* Sc$_4$C$_3$ (100) surface (I$\bar{4}$3d), atoms: as cut: r2SCAN+rVV10 semilocal ionisation energy 3.86 eV, semilocal electron affinity 3.32 eV
* ZnHg$_3$S$_4$ (P$\bar{4}$3m), interstitial fluorine: r2SCAN+rVV10, against HSE06's band edges defect's donor level, below the conduction-band bottom 0.70 eV, defect's acceptor level, above the valence-band top 0.34 eV, defect's deepest level, from the nearer band edge 0.34 eV
* Hf$_2$CN (R$\bar{3}$m), interstitial zinc: r²SCAN (remark: with one N atom pushed out of its site, with the framework broken) binding energy of one added Zn atom -7.99 eV
* monoclinic HfO$_2$ (11$\bar{1}$) surface: r2SCAN+rVV10 ionization potential 6.85 eV
* Zn$_4$CdTe$_4$Se (Imm2), substitutional antimony impurity at the zinc site: the study of a defect (r2SCAN+rVV10, against HSE06's band edges, with one trapped carrier's self-interaction removed) defect's formation energy in mid-gap, under the growth that favours it 1.70 eV, defect's formation energy in mid-gap on its cheapest site, under the growth that favours it 1.70 eV
* AlCo$_3$Y$_2$ (R$\bar{3}$m), ISPIN = 1: r²SCAN density 6.71 g/cm³, cohesive energy 4.45 eV/atom, states at Fermi level 0.755 per eV per atom
* ZnHg$_2$O$_3$ (100) surface (Cmc2$_1$): r²SCAN surface energy 0.54 J/m2
* cubic Mg$_2$Si: r²SCAN density 2.01 g/cm³, energy above competing phases -85 meV/atom, cohesive energy 2.90 eV/atom [measured: density = 1.94 g/cm³ (300 K)]
* RbCsS (P4/nmm): r2SCAN+rVV10 shear modulus 7 GPa, Young's modulus 19 GPa
* SnLiCl$_3$ (R3c): r2SCAN+rVV10 formation energy -1.56 eV/atom
* Th$_3$Si$_2$S (103) surface (Immm): r²SCAN work function 3.27 eV
* monoclinic Nb$_2$SrO$_6$: HSE computed least direct gap 4.53 eV [measured: band gap = 4.18 eV (powder, UV-vis diffuse reflectance absorption edge)]
* HgZn$_8$Fe$_3$P$_8$O$_{32}$ (P$\bar{1}$): r2SCAN+U volume 12.4 Å³/atom
* MoHgO$_4$ (C2/c): an optimally tuned hybrid with spin-orbit coupling computed band gap 3.85 eV
* 1T-ZrS$_2$: rev-vdW-DF2 barrier to sliding 2.80 meV/Å², barrier to sliding, at the harder gap if there are two 2.80 meV/Å²
* HgMg$_2$Te$_3$ (P3m1), neutral vacant mercury site, Hg-rich: r2SCAN+rVV10 formation energy 1.80 eV
* Pr2Sn3Bi (Cmmm): r²SCAN shear modulus 32 GPa, Young's modulus 80 GPa
* Nb$_2$Y$_5$O$_{12}$ (C2/m): r2SCAN+rVV10 bulk modulus 165 GPa
* MgAg$_2$SiS$_4$ (Pc): the study of doping limits (r2SCAN, against HSE06's band edges) p-type doping limit above the valence-band top 0.50 eV, n-type doping limit below the conduction-band bottom 1.52 eV, higher doping limit 1.52 eV
* TiHfCa$_4$O$_8$ (112) surface (Pnnm): r²SCAN surface energy 1.00 J/m2
* La2IrCu3 (Pmmn): r²SCAN formation energy -0.36 eV/atom
* orthorhombic ScLaO$_3$ (010) surface (Pnma), against: InP: HSE06, as a correction to r2SCAN+rVV10 ionisation energy by HSE06 5.23 eV, electron affinity by HSE06 -0.63 eV
* AlFe$_8$ (R$\bar{3}$): r²SCAN formation energy -0.09 eV/atom
* Ga$_3$Zr (Pm$\bar{3}$m): r2SCAN+rVV10 formation energy -0.50 eV/atom